Computed values

compound	symmetry	case	theory	remark	result	expt.
PdAlO2	R-3m	-	r2SCAN meta-GGA	-	minimum ħω_p over polarizations 1.07 eV; second-largest principal plasma energy ħω_p as a fraction of the largest 1; integrated solar absorptance A_sol of an optically flat surface 58 %; light transmittance τv of a layer of thickness 10 nm under daylight illumination 70 %; plasmonic quality factor −ε1/ε2 at 633 nm 0.00; reflectance R at λ = 633 nm 34 %	-
WBO4	I41/amd	-	r2SCAN meta-GGA	-	mass per unit volume 8.09 g/cc; energy relative to competing phases 104 meV atom⁻¹; E_coh 6.52 eV per atom	-
Zr4SeS3	P-6m2	-	r2SCAN meta-GGA	-	rigidity modulus 89 GPa; tensile modulus 220 GPa	-
CaAg11Al	C2/m	-	r2SCAN meta-GGA	-	mass per unit volume 8.58 g/cc; energy relative to competing phases 15 meV atom⁻¹; E_coh 2.95 eV per atom; Fermi-level density of states 0.29 per eV per atom	-
RbFe3Te3	P21/m	(101) surface	r2SCAN meta-GGA	-	γ_surf 0.2 J/m^2	-
cubic GeTe	Fm-3m	-	r2SCAN meta-GGA	-	rigidity modulus 46 GPa; tensile modulus 106 GPa	GeTe (R3m): shear modulus 20 GPa (resonant ultrasound spectroscopy at room temperature), Young's modulus 50.9 GPa (resonant ultrasound spectroscopy at room temperature)
Sr7Sn2Bi2	R-3m	-	r2SCAN meta-GGA	-	rigidity modulus 15 GPa; tensile modulus 37 GPa	-
Gd3AsO3	C2/m	-	r2SCAN meta-GGA	-	formation enthalpy -3.1 eV per atom	-
Rb2CuOsO6	I4/mmm	temperature: 300	r2SCAN+U	without scattering by spins	r2SCAN+U Boltzmann-transport lattice thermal conductivity κl along the highest-κ direction at 300 K 4.68 W/(m K); directionally averaged isotopically pure lattice thermal conductivity κ_lat at 300 K from the Boltzmann transport equation with r²SCAN+U 3.52 W/(m K); κL along a at 300 K (BTE, r2SCAN+U) 4.68 W/(m K); r2SCAN+U phonon thermal conductivity in the b direction at 300 K from the Boltzmann transport equation 4.68 W/(m K); phonon thermal conductivity in the c direction at 300 K from the BTE with r2SCAN+U force constants 1.12 W/(m K)	-
CsTlTi4V6O24	R-3	temperature: 300	r2SCAN+U	-	r2SCAN+U Boltzmann-transport lattice thermal conductivity κl along the highest-κ direction at 300 K 1.30 W/(m K); directionally averaged isotopically pure lattice thermal conductivity κ_lat at 300 K from the Boltzmann transport equation with r²SCAN+U 1.26 W/(m K); Γ_4ph/Γ_total of heat-carrying phonons at 300 K (r2SCAN+U, BTE) 23.4 %; phonon mean free path at 50% cumulative lattice thermal conductivity at 300 K (BTE, r2SCAN+U) 1.0 nm; κL along a at 300 K (BTE, r2SCAN+U) 1.23 W/(m K); r2SCAN+U phonon thermal conductivity in the b direction at 300 K from the Boltzmann transport equation 1.23 W/(m K)	-
AgCuP2S2	P31	-	r2SCAN meta-GGA	-	cell volume per atom 19 Å^3/atom	-
PbGeTe2	R3m	-	r2SCAN+rVV10	-	mass per unit volume 7.28 g/cc; energy relative to competing phases 45 meV atom⁻¹; E_coh 3.26 eV per atom	-
HfNbCu	P4/nmm	-	r2SCAN meta-GGA	-	cell volume per atom 17 Å^3/atom	-
Sr2Nb2O7	Ima2	-	DD-r2SCANH with spin-orbit coupling	-	calculated bandgap 4.9 eV	Sr2Nb2O7 (phase not stated): band gap 3.9 eV (indirect, with tail to 3.4 eV, photoelectrolysis quantum efficiency)
NaSrCdAlS4	Pc	-	r2SCAN meta-GGA	without LO-TO splitting	maximum zone-center phonon frequency (no LO-TO splitting) 454 cm-1	-
MgGaAlO4	P4122	-	HSE06 hybrid DFT	-	calculated bandgap 5.6 eV	-
YPdSi2	Cmcm	-	r2SCAN+rVV10	-	mass per unit volume 5.90 g/cc; energy relative to competing phases 31 meV atom⁻¹; E_coh 5.48 eV per atom; Fermi-level density of states 0.44 per eV per atom	-
C14 Laves phase ScTc2	P63/mmc	-	DFT (PBEsol)	-	room-temperature resistivity 74 μΩ-cm	-
BaMgHgSb2	Pnma	temperature: 600, bands: hse06, carriers: holes, doping: 19	r2SCAN's bands fitted to HSE06's (with spin-orbit coupling)	-	SOC-included HSE06 gap of the input bands 0.39 eV	-
InGeP	Pmn21	-	r2SCAN+rVV10	-	cell volume per atom 25 Å^3/atom	-
(100) Mg2SnTe4 surface	I-4	-	r2SCAN+rVV10	-	γ_surf 0.4 J/m^2	-
In3GaTeSe3	R3m	-	HSE06 hybrid DFT	-	calculated lowest direct bandgap 1.22 eV	-
Sn4O7F	Imm2	(103) surface	r2SCAN meta-GGA	-	γ_surf 0.8 J/m^2	-
beta-YF3	-	temperature: 300	r2SCAN meta-GGA	-	c-axis lattice thermal conductivity at 300 K from the Boltzmann transport equation with r2SCAN 3.10 W/(m K)	-